Simulation summary

## MoTaN (space group P4/nmm)
DFT (r2SCAN) results
a-axis lattice constant: 3.076 angstrom
length of lattice vector c: 7.821 angstrom
measured: a = 3.081, c = 7.8 Å (diffraction)

## PdPtFe2 (space group P2/m), Ni_{Pt}, 1 of 8 replaced
DFT-PBEsol results
a-axis lattice constant: 5.338 angstrom
unit-cell edge length b: 2.665 angstrom
length of lattice vector c: 7.862 angstrom
⟨d⟩ from the doped site to its 12 NNs: 2.602 angstrom
volume change per atom: -1.151 %

## β-Nb2C (space group P-31m), Zr_{Nb}, 1 of 18 replaced
DFT (r2SCAN) results
a-axis lattice constant: 5.446 angstrom
length of lattice vector c: 4.971 angstrom
⟨d⟩ from the doped site to its 3 NNs: 2.268 angstrom
volume change per atom: 1.040 %

## rhombohedral CrCl3 (space group R-3)
r²SCAN+rVV10 results
a-axis lattice constant: 5.950 angstrom
length of lattice vector c: 17.15 angstrom
ρ_calc: 3.000 g/cm3
mean distance to the closest neighbouring atom: 2.343 angstrom
mean layer spacing: 5.717 angstrom
measured: a = 6 Å (FeCl3 type); CrCl3 (hexagonal): density = 2.87 g/cm³ (298 K)

## fergusonite NbLaO4 (space group C2/c), Au_{Nb}, 1 of 4 replaced
DFT-PBEsol results
remark: doubtful: the cells may differ in a second way, such as a distortion that only some of them made, so their differences needn't come from the stated change
a-axis lattice constant: 7.131 angstrom
unit-cell edge length b: 11.26 angstrom
length of lattice vector c: 5.129 angstrom
volume change per atom: -1.803 %

## Cu2HgSnTe4 (space group I-42m), Lu substituting for Sn, 1 in 4
DFT (r2SCAN) results
a-axis lattice constant: 6.233 angstrom
length of lattice vector c: 12.53 angstrom
⟨d⟩ from the doped site to its 4 NNs: 2.879 angstrom
volume change per atom: 0.435 %

## Mg23AuZn4Ga4 (space group P1)
DFT-PBEsol results
a-axis lattice constant: 8.315 angstrom
unit-cell edge length b: 9.659 angstrom
length of lattice vector c: 9.668 angstrom

## 3C-SiC (space group F-43m), Br substituting for C, 12.5% Br
DFT (r2SCAN) results
a-axis lattice constant: 4.493 angstrom
⟨d⟩ from the doped site to its 4 NNs: 2.384 angstrom
volume change per atom: 9.726 %

## ordered Sr0.75Ca0.25HfO3 (space group Pm), Ta_{Hf} (site 1 of 2), 1 of 8 replaced
hybrid DFT (HSE06) results
a-axis lattice constant: 5.722 angstrom
unit-cell edge length b: 8.105 angstrom
length of lattice vector c: 5.760 angstrom
⟨d⟩ from the doped site to its 6 NNs: 2.055 angstrom
volume change per atom: -0.548 %

## thortveitite-type Y2Si2O7, W_{Si}, 1 of 6 replaced
hybrid DFT (HSE06) results
a-axis lattice constant: 6.821 angstrom
unit-cell edge length b: 9.078 angstrom
length of lattice vector c: 4.865 angstrom
⟨d⟩ from the doped site to its 4 NNs: 1.909 angstrom
volume change per atom: 3.071 %

## CuBC4N4 (space group P-43m), Al substituting for N, 1 in 16
hybrid DFT (HSE06) results
a-axis lattice constant: 5.517 angstrom
mean distance between the dopant and the closest atom: 1.884 angstrom
volume change per atom: 4.212 %

## In4Mg9 (space group I4/m)
DFT (r2SCAN) results
a-axis lattice constant: 11.39 angstrom
length of lattice vector c: 4.508 angstrom

## MgGeP2 (space group I-42d), Y substituting for Mg, 1 in 8
DFT (r2SCAN) results
a-axis lattice constant: 5.822 angstrom
length of lattice vector c: 10.56 angstrom
⟨d⟩ from the doped site to its 4 NNs: 2.678 angstrom
volume change per atom: 1.762 %

## Al6PAs3Sb2 (space group Pm), Sn_{Al} (site 2 of 6), Sn doping level: 4.17%
DFT (r2SCAN) results
a-axis lattice constant: 7.128 angstrom
unit-cell edge length b: 4.128 angstrom
length of lattice vector c: 10.08 angstrom
⟨d⟩ from the doped site to its 4 NNs: 2.646 angstrom
volume change per atom: 0.857 %

## thortveitite-type Ca2As2O7 (space group C2/m), S_{O} (site 1 of 3), 1 of 21 replaced
hybrid DFT (HSE06) results
a-axis lattice constant: 7.288 angstrom
unit-cell edge length b: 9.247 angstrom
length of lattice vector c: 4.961 angstrom
volume change per atom: 2.308 %

## Bi2Te3-type In2Te3 (space group R-3m), I substituting for Te (6-fold site), 1 in 21
r²SCAN+D3(BJ) results
remark: doubtful: the cells may differ in a second way, such as a distortion that only some of them made, so their differences needn't come from the stated change
a-axis lattice constant: 4.306 angstrom
length of lattice vector c: 30.74 angstrom
volume change per atom: 6.681 %